- tetragonal ordered In<sub>0.5</sub>Al<sub>0.5</sub>P (space group P-4m2, no. 115), uniaxial ε_[001] = +3%, ε<sub>⊥</sub> = 0: GFN1-xTB (tight binding) strain energy 5.896 meV/atom, uniaxial stress (tension positive) 2.624 GPa
- cubic VTaFe<sub>4</sub> intermetallic (space group F-43m, no. 216): r2SCAN meta-GGA E<sub>form</sub> -0.01 eV/atom
- Ga6AlN3As4 (space group Imm2): PET-MAD-S 1.6 (machine-learned potential) lowest zone-center optical phonon frequency (negative if imaginary) 55.35 cm-1
- tetragonal indium gallium aluminum phosphide InGaAlP<sub>3</sub> (space group I4mm, no. 107): PET-MAD-S 1.6 (machine-learned potential) second-order elastic constant C<sub>44</sub> 41.74 GPa, Poisson's ratio (Hill) 0.264, isotropic aggregate V<sub>P</sub> 5.720 km s⁻¹, polycrystalline transverse sound velocity 3.238 km s⁻¹, Debye temperature from elastic constants 399.1 K
- Ba2CuH6 (space group I4/mmm): TPSS (remark: doubtful: it includes the strain energy of another functional's geometry) E<sub>form</sub> -0.33 eV/atom
- orthorhombic Hg<sub>2</sub>S<sub>4</sub>TeZn<sub>3</sub> (space group Imm2, no. 44): HSE06 hybrid DFT theoretical min. direct gap 0.900 eV
- tetragonal Hf<sub>8</sub>Zn intermetallic (space group I4/mmm, no. 139), under an applied pressure of 2 GPa: r2SCAN meta-GGA volume change -1.819 %
- triclinic Cu<sub>4</sub>GeHg<sub>2</sub>S<sub>4</sub>Se<sub>4</sub>Si (space group P1, no. 1), under an applied pressure of 8 GPa: r2SCAN meta-GGA theoretical VBM–CBM gap 0.52 eV
- rhombohedral TaIr<sub>3</sub> intermetallic (space group R-3m, no. 166): r2SCAN+D3(BJ) E<sub>form</sub> -0.74 eV/atom
- monoclinic ordered Ta<sub>0.2</sub>Nb<sub>0.8</sub> (space group C2/m, no. 12): r2SCAN meta-GGA near-Fermi-level density of states (DOS, window half-width ≈ 0.2 eV) 1.407 states/eV per atom
- Ag2CdSnTeS2Se (space group Cm), +1.2% uniaxial strain along [010]: HSE06 hybrid DFT theoretical min. direct gap 0.806 eV, strain energy 0.523 meV/atom, uniaxial stress (tension positive) 0.541 GPa
- cubic niobium gallium telluride Nb<sub>4</sub>GaTe<sub>8</sub> (space group F-43m, no. 216): MACE-MPA-0 (machine-learned potential) polycrystalline shear modulus in the Voigt-Reuss-Hill approximation 26.21 GPa, VRH Young's modulus 67.82 GPa, second-order elastic constant C<sub>11</sub> 85.61 GPa, second-order elastic constant C<sub>12</sub> 39.45 GPa, second-order elastic constant C<sub>44</sub> 28.53 GPa, Poisson's ratio (Hill) 0.294
- C14 TaCo2 (space group P63/mmc): DFT (PBEsol) volume 12.2 A^3/atom; vs experiment: TaCo2 (Fd-3m): volume 12.59 Å³/atom (diffraction)
- tetragonal HfO (hafnium(II) oxide) (space group I4<sub>1</sub>md, no. 109): CHGNet 0.3.0 (machine-learned potential) volume 12.4 A^3/atom
- monoclinic silver lithium titanium sulfide Ag<sub>2</sub>Li<sub>2</sub>TiS<sub>4</sub> (space group Cm, no. 8): HSE06 hybrid DFT (remark: doubtful: it includes the strain energy of another functional's geometry) energy relative to the I-42m ordering -14.74 meV/atom
- monoclinic F<sub>4</sub>H<sub>2</sub>Mg (space group C2/m, no. 12): SCAN0 theoretical VBM–CBM gap 10.03 eV
- HfMnRhFe (space group P4222): DFT (PBEsol) near-Fermi-level density of states (DOS, window half-width ≈ 0.4 eV) 0.877 states/eV per atom, spin polarisation of the electronic states near the Fermi level 47.81 %, maximum atom-resolved spin moment 3.173 Bohr magnetons, energy relative to the F-43m ordering 32.12 meV/atom
- LaPt2GeSb (space group P4/nmm): OFR2 near-Fermi-level density of states (DOS, window half-width ≈ 0.2 eV) 0.382 states/eV per atom
- orthorhombic CoCu<sub>5</sub>Pd<sub>3</sub> intermetallic (space group Imm2, no. 44): DFT (PBEsol) volume 12.5 A^3/atom
- orthorhombic scandium bismuth oxide ScBiO<sub>4</sub> (space group Cmmm, no. 65), under an applied pressure of 2 GPa: LMBJ electron effective mass 0.37 m_e
- tetragonal TiIr intermetallic (space group P4/mmm, no. 123), uniaxial strain ε = -1.6% along [001]: r2SCAN meta-GGA mean transverse normal strain 0.591 %
- beta-B2O3 (space group Cmc21): r2SCAN meta-GGA E<sub>form</sub> -2.57 eV/atom; vs experiment: B2O3 (phase not stated): formation enthalpy -1263.6 kJ/mol, or -2.6193 eV/atom (298 K)
- C10H10Cl2CdN6O2 (space group P-1): HSE06+D3 theoretical VBM–CBM gap 3.91 eV
- triclinic As<sub>6</sub>Ge<sub>3</sub>Mg<sub>4</sub>P<sub>2</sub>Si (space group P1, no. 1), uniaxial ε_[001] = +1.5%, ε<sub>⊥</sub> = 0: DFT (PBEsol) electron effective mass 0.11 m_e
- Ti2FeIr2CuGa2 (space group P-4m2), P-4m2 order with 100% unlike pairs: optPBE-vdW (remark: doubtful) maximum atom-resolved spin moment 0.000 Bohr magnetons
- trigonal Al<sub>6</sub>As<sub>3</sub>In<sub>2</sub>P<sub>5</sub> (space group P3m1, no. 156): HLE17 hole effective mass (harmonic mean over directions) 0.359 m_e
- cubic FeSi<sub>2</sub> (iron disilicide) (space group Fm-3m, no. 225): PBEsol+DMFT largest long-lived d-shell local moment in the paramagnetic state 0.295 Bohr magnetons, largest instantaneous d-electron local moment 1.601 Bohr magnetons, m*/m<sub>band</sub> 1.338
- orthorhombic Ta<sub>2</sub>Ni<sub>5</sub>Pd<sub>5</sub> intermetallic (space group Pmmm, no. 47), uniaxial ε_[010] = -3%, ε<sub>⊥</sub> = 0: DFT (PBEsol) near-Fermi-level density of states (DOS, window half-width ≈ 0.4 eV) 0.750 states/eV per atom, strain energy 12.53 meV/atom, uniaxial stress (tension positive) -10.22 GPa
- cubic niobium copper telluride Nb<sub>4</sub>CuTe<sub>8</sub> (space group F-43m, no. 216): r2SCAN meta-GGA crystallographic density D<sub>x</sub> 6.985 g/cc, avg. NN distance r<sub>NN</sub> 2.666 Å, length of lattice vector a 11.15 Å, average nearest-neighbor distance at the 6-coordinate Nb site 2.849 Å
- hexagonal Co<sub>7</sub>Ni intermetallic (space group P-6m2, no. 187): r2SCAN meta-GGA E<sub>form</sub> -0.02 eV/atom
- monoclinic FeAsO<sub>4</sub> (iron(III) arsenate) (space group C2, no. 5): PET-OMat-S (machine-learned potential) bulk modulus K 16 GPa
- trigonal beryllium cadmium telluride BeCd<sub>5</sub>Te<sub>6</sub> (space group P3m1, no. 156): PET-OMat-S (machine-learned potential) volume 34.1 A^3/atom